| compound | symmetry | case | theory | result | expt. |
|---|---|---|---|---|---|
| potassium lanthanum titanium oxide (KLaTi2O6) | Amm2, no. 38 | - | PBEsol | maximum first-shell La–neighbour separation r_max 2.777 angstrom | - |
| wurtzite ZnS | - | uniaxially strained by +2.25% along [0001] | Stillinger-Weber (force field) | average volume per atom 19.9 A^3/atom | unstrained ZnS (P63mc): volume = 19.81 Å³/atom (diffraction) |
| lithium indium gold sulfide (Li6InAuS4) | R-3, no. 148 | - | PBEsol | conduction-band effective mass 0.55 m_e | - |
| Nb-Ni-Zn compound NbNi9Zn2 | P4/mmm, no. 123 | - | rSCAN | largest on-site spin moment 0.493 μ_B | - |